## Ni2GeSi (Pmc21), +1% biaxial strain in the (010) plane, other dimensions held
DFT-PBE results
DOS within ~0.2 eV of EF: 0.278 states/eV per atom
energy relative to the unstrained structure: 2.758 meV/atom
⟨σ∥⟩ (tension positive): 3.428 GPa

## hexagonal NbP (P-6m2)
DFT-PBE results
DOS within ~0.2 eV of EF: 0.270 states/eV per atom

## tetragonal VLaO4, (100)-plane biaxial strain: +3%
DFT-r2SCAN results
average volume per atom: 15.8 Å3/atom
experimental value: unstrained VLaO4 (P21/c): volume = 13.90 Å³/atom (293 K, diffraction)

## WSSe, sheet
DFT-PBEsol results
remark: doubtful
electron affinity (EA): 3.46 eV

## purple plague (Al2Au) (Fm-3m), uniaxially strained by -0.75% along [001]
DFT-PBE results
remark: without LO-TO splitting
highest Γ-point phonon frequency: 262 cm^-1

## tetragonal Sn2Ni9Sb (I4/mmm), uniaxially strained by +3% along [100]
DFT-PBE results
lattice parameter c: 21.19 Å
theoretical density: 9.357 g/cc
average nearest-neighbor distance: 2.587 Å
smallest first-neighbour distance of tin: 2.603 Å
longest center-to-vertex distance in the Sn coordination polyhedron: 2.727 Å
mean strain normal to the load axis: -1.067 %

## orthorhombic Na2SeO4 (Fddd), uniaxially strained by +1.6% along [001]
DFT-PBE results
energy relative to the unstrained structure: 0.784 meV/atom
uniaxial stress (+ tensile, − compressive): 1.174 GPa

## monoclinic NbScO4 (P21)
DFT-PBEsol results
remark: doubtful
electron band mass: 2.43 m_e

## orthorhombic ScYSb4 (Amm2)
r²SCAN+rVV10 results
DOS within ~0.2 eV of EF: 0.484 states/eV per atom

## trigonal MgGe2TiO5 (P3m1)
r²SCAN+rVV10 results
remark: doubtful
hole effective mass (harmonic mean over directions): 4.371 m_e

## orthorhombic ZrO2 (Pca21), uniaxially strained by +1.2% along [100]
DFT-r2SCAN results
energy relative to the unstrained structure: 1.373 meV/atom
uniaxial stress (+ tensile, − compressive): 3.436 GPa

## InBr3, nanosheet
PBE0@PBE results
IP: 8.52 eV

## orthorhombic CoFe7 (Cmmm)
EAM (force field) results
min. optical phonon freq. at Γ (imag. as negative): 115.9 cm^-1

## CdSnMgO3 (Pmm2)
MACE-MPA-0 (machine-learned potential) results
ΔEf: -1.61 eV/atom

## Mo2Sn3S10 (C2/m), +2.4% uniaxial strain along [010], other dimensions held
rev-vdW-DF2 results
average nearest-neighbor distance: 2.514 Å
smallest first-neighbour distance of tin: 2.547 Å
longest center-to-vertex distance in the Sn coordination polyhedron: 2.613 Å

## rhombohedral Ta6ZrC7 (R-3m), at 8 GPa
DFT-PBEsol results
cell parameter a: 3.135 Å
lattice parameter c: 53.80 Å
theoretical density: 13.72 g/cc
average nearest-neighbor distance: 2.210 Å
smallest first-neighbour distance of tantalum: 2.197 Å
longest center-to-vertex distance in the Ta coordination polyhedron: 2.212 Å

## orthorhombic Hf2CAl (Imm2)
MACE-MPA-0 (machine-learned potential) results
remark: without LO-TO splitting
highest Γ-point phonon frequency: 358 cm^-1

## cubic SnNiCu2 (F-43m)
DFT-r2SCAN results
DOS within ~0.2 eV of EF: 0.372 states/eV per atom
avg. Fermi velocity vF: 8.795 10⁵ m/s

## tetragonal Pb2SnLa (P4/mmm)
PET-MAD-S 1.6 (machine-learned potential) results
Voigt–Reuss–Hill shear modulus: 14.76 GPa
Hill-averaged Young's modulus: 39.59 GPa
elastic tensor component C11: 59.20 GPa
elastic tensor component C12: 46.88 GPa
elastic tensor component C13: 28.48 GPa
elastic tensor component C33: 53.39 GPa

## rhombohedral HfTi2BaO6 (R32), at 6 GPa
DFT-PBE results
net magnetization: 0.16 μB per atom

## tetragonal Ni6PdMn (P4/mmm)
MACE-MPA-0 (machine-learned potential) results
elastic tensor component C44: 118.1 GPa

## Mo4SeTe7 (Pm), +3% biaxial strain in the (001) plane
rev-vdW-DF2 results
electron band mass: 0.74 m_e

## NbSSe, sheet
CHGNet 0.3.0 (machine-learned potential) results
mean in-plane stiffness (2D Young's modulus): 30.32 N/m

## MnP-type NiSi (Pnma), (001)-plane biaxial strain: -1.2%
SevenNet-l3i5 (machine-learned potential) results
energy relative to the unstrained structure: 2.339 meV/atom
⟨σ∥⟩ (tension positive): -2.598 GPa